barium silicofluoride (space group Fm-3m, cubic)
functional: DFT (PBEsol)
atomic volume: 19 Å3/atom
experiment: BaSiF6 (R-3m): volume 13.08 Å³/atom (diffraction)

Cu₃Nb (space group I4/mmm, tetragonal)
functional: PET-OMat-S (machine-learned potential)
modulus of rigidity (Hill average): 43.12 GPa
Young's modulus (Voigt–Reuss–Hill average): 118.3 GPa
second-order elastic constant C11: 245.8 GPa
second-order elastic constant C12: 71.40 GPa
second-order elastic constant C13: 144.7 GPa
second-order elastic constant C33: 173.6 GPa

boron monophosphide (space group P-6m2, hexagonal), uniaxially strained by -3% along [1-100]
functional: DFT (LDA)
atomic volume: 15 Å3/atom
experiment: unstrained BP (F-43m): volume 11.68 Å³/atom (diffraction)

CuTe (space group P42/mnm)
functional: DFT (r2SCAN)
atomic volume: 25 Å3/atom
experiment: CuTe (Pmmn): volume 21.37 Å³/atom (diffraction)

AuCsS₃ (space group C2/c, monoclinic)
functional: hybrid DFT (HSE06)
calculated band gap E_g: 3.0 eV

Zn₂Rh₆Ca₃Sr (space group R3m, rhombohedral)
functional: PET-OMat-S (machine-learned potential)
formation energy: -0.4 eV atom⁻¹

TaTl₂KO₄ (space group Cm, monoclinic)
functional: hybrid DFT (HSE06)
lowest optical-branch frequency at the BZ center (negative for an imaginary mode): 26.79 cm⁻¹

trinickel aluminide (space group I4/mmm, tetragonal)
functional: DFT (r2SCAN)
atomic volume: 11 Å3/atom

CuYSrSe₃ (space group Cmcm, orthorhombic)
functional: hybrid DFT (HSE06)
atomic volume: 25 Å3/atom

InAg₂BSe₄ (space group I-4, tetragonal)
functional: DFT (PBEsol)
atomic volume: 23 Å3/atom

Ba₂N₂H (space group C2/c, monoclinic)
functional: vdW-DF2
formation energy: -0.8 eV atom⁻¹

fluorite-type PtAl2 (space group Fm-3m)
functional: DFT (PBEsol)
lowest optical-branch frequency at the BZ center (negative for an imaginary mode): 238.1 cm⁻¹

Cu₅Co₄ (space group I4/mmm, tetragonal)
functional: DFT (PBEsol)
DOS within ~0.2 eV of E_F: 0.854 states/eV per atom
spin polarization ratio near the Fermi energy: -63.65 %
modulus of rigidity (Hill average): 75.61 GPa
Young's modulus (Voigt–Reuss–Hill average): 201.0 GPa
second-order elastic constant C11: 323.8 GPa
second-order elastic constant C12: 96.59 GPa

Nb₂SrBaO₆ (space group Fm-3m, cubic), under 7.5 GPa pressure
functional: TM
DOS within ~0.2 eV of E_F: 0.236 states/eV per atom

AgCuO (space group Cmcm, orthorhombic)
functional: BEEF-vdW
calculated band gap E_g: 0.7 eV

Mg2Y2LuIn (space group P-3m1), -0.75% biaxial strain in the (0001) plane
functional: OFR2
DOS within ~0.2 eV of E_F: 0.774 states/eV per atom
E_strain: 0.997 meV per atom
direction-averaged in-plane stress σ_ip (positive for tension): -1.155 GPa

Cd₃MgO₄ (space group P-43m, cubic)
functional: HSE12
atomic volume: 15 Å3/atom

Pt₂HfS₃Se₃ (space group P3m1, trigonal)
functional: r2SCAN+rVV10
atomic volume: 21 Å3/atom

CaPtAgGe2 (space group F222), on the lattice of SrPtAgGe2
functional: SevenNet-0 (machine-learned potential)
lowest optical-branch frequency at the BZ center (negative for an imaginary mode): -44.62 cm⁻¹

AuCo₃Ca₂ (space group R-3m, rhombohedral)
functional: r2SCAN+rVV10
formation energy: -0.1 eV atom⁻¹

ZnCu₂Pd₂ (space group I4/mmm, tetragonal)
functional: hybrid DFT (HSE06)
bulk modulus K: 143 GPa

calcium metagermanate perovskite (space group Pnma, orthorhombic), (100) biaxial strain, ε_∥ = -2.25%, ε_⊥ = 0
functional: GW (G₀W₀@HSE06)
calculated E_g^dir: 5.810 eV

In₅RuLa (space group P4/mmm, tetragonal)
functional: hybrid DFT (HSE06)
bulk modulus K: 75 GPa

ZnGa2S4 (space group I-42m)
functional: hybrid DFT (HSE06)
atomic volume: 21 Å3/atom